Simulation summary

Cs$_2$Cu$_2$Cl$_2$IBr [Amm2], +4.5% [001] uniaxial strain, lateral dimensions fixed
functional: DFT (PBEsol)
remark: without LO-TO splitting
highest-frequency Γ mode without LO–TO splitting: 244 cm-1

Cd$_4$SSe$_3$ [P3m1]
functional: r2SCAN meta-GGA
lowest zone-centre optic mode frequency (negative when imaginary): 28.34 cm-1
κ$_l$,avg (300 K): 7.010 W/(m K)
phonon thermal conductivity perpendicular to the c-axis at room temperature: 7.176 W/(m K)
κ$_{ph}$ ∥ c at room temperature: 6.676 W/(m K)
mean κ$_{lat}$ of the monoisotopic crystal at room temperature: 7.211 W/(m K)

BaSrTe$_2$ [R-3m], [11-20] axis strained uniaxially by +3%
functional: optB86b-vdW
E$_{strain}$: 4.228 meV atom⁻¹
stress along the uniaxial loading direction (positive for tension): 1.156 GPa

TlRhF$_6$ [R-3]
functional: DFT (PBEsol)
electron effective mass m*: 0.98 mₑ

RbZnInBr$_6$ [P312]
functional: r²SCAN+D3(BJ)-ATM
formation energy per atom: -1.40 eV/atom

BaCuIn [P-6m2]
functional: DFT (PBEsol)
lowest zone-centre optic mode frequency (negative when imaginary): 90.38 cm-1

InAl$_3$P$_3$N [P3m1]
functional: HSE06 hybrid DFT
mean atomic volume: 18.9 A^3/atom

AuMg₃N [Pm-3m]
functional: optB88-vdW
Poisson's ratio (Voigt–Reuss–Hill average): 0.261
polycrystalline longitudinal elastic wave velocity v$_l$: 5.064 km s⁻¹
isotropic aggregate V$_S$: 2.882 km s⁻¹
Debye characteristic temperature from elastic data: 384.4 K

1T-platinum(IV) sulfide, (10-10) biaxial strain, ε = +1.5%
functional: DFT-LDA
remark: without LO-TO splitting
highest-frequency Γ mode without LO–TO splitting: 331 cm-1
measured: PtS2 (P-3m1): highest zone-centre phonon = 343 cm⁻¹ (film, Raman)

Sr2AgAuO4 [C2/m]
functional: HSE06 hybrid DFT
isotropic aggregate V$_S$: 2.217 km s⁻¹
Debye characteristic temperature from elastic data: 295.6 K

Hg3STe2 [Imm2]
functional: DFT (PBEsol)
VRH shear modulus G: 14.35 GPa
polycrystalline Young's modulus (Hill): 39.04 GPa
Poisson's ratio (Voigt–Reuss–Hill average): 0.360
polycrystalline longitudinal elastic wave velocity v$_l$: 2.885 km s⁻¹
isotropic aggregate V$_S$: 1.349 km s⁻¹
Debye characteristic temperature from elastic data: 143.6 K

rock-salt CaO [Fm-3m]
functional: r2SCAN meta-GGA
calculated bandgap energy: 4.19 eV
measured: band gap = 6.9 eV (rocksalt)

IrPtSi$_2$ [Pmn2$_1$]
functional: HSE06 hybrid DFT
density of states N(E) averaged over approximately E$_F$ ± 0.2 eV: 0.103 states/eV per atom

AlYPd$_2$ [P4/mmm], keeping the MgYPd$_2$ lattice
functional: r2SCAN meta-GGA
calculated bandgap energy: 0.00 eV

K2PbHfTe4 [P2/m]
functional: r2SCAN meta-GGA
lowest zone-centre optic mode frequency (negative when imaginary): 37.45 cm-1

Ca$_4$AsTe$_2$Cl [I4/mmm]
functional: AK13
electron effective mass m*: 0.49 mₑ

CdMnTe$_2$ [Pmm2]
functional: MACE-MPA-0 (machine-learned potential)
remark: not the ground state
mean atomic volume: 34.8 A^3/atom

CuIn4Sb [C2/m]
functional: HSE06 hybrid DFT
density of states N(E) averaged over approximately E$_F$ ± 0.2 eV: 0.355 states/eV per atom

Be$_2$Zn$_3$SSe$_4$ [R3m], at 6 gigapascals
functional: AK13
average high-frequency dielectric constant: 5.411
static refractive index n(0) averaged over directions: 2.326
refractive index difference n$_e$ − n$_o$: 0.022

MoNi$_3$Al$_2$ [P4/mmm]
functional: HSE12
mean atomic volume: 11.9 A^3/atom

Ti$_2$TaMo$_3$ [P4mm]
functional: r2SCAN meta-GGA
ρλ along the c-axis: 18.86 10⁻¹⁶ Ω m²

LaCuAl$_3$ [I4mm], keeping the LaAuAl$_3$ lattice
functional: DFT (PBEsol)
ρ(300 K): 15.9 μΩ-cm

Ta$_2$HfSi$_6$ [C222]
functional: TPSS
density of states N(E) averaged over approximately E$_F$ ± 0.2 eV: 0.211 states/eV per atom

cubic perovskite strontium metasilicate, [110] axis strained uniaxially by +1.5%
functional: r2SCAN meta-GGA
mass density: 5.484 g/cc
mean NN distance: 1.984 Å
shortest Sr–X distance (X in the first shell): 2.591 Å
first-shell Sr bond distance (max.): 2.629 Å
mean strain normal to the load axis: -0.292 %
measured: unstrained SrSiO3 (hexagonal SrSiO3): density = 3.65 g/cm³ (single crystal)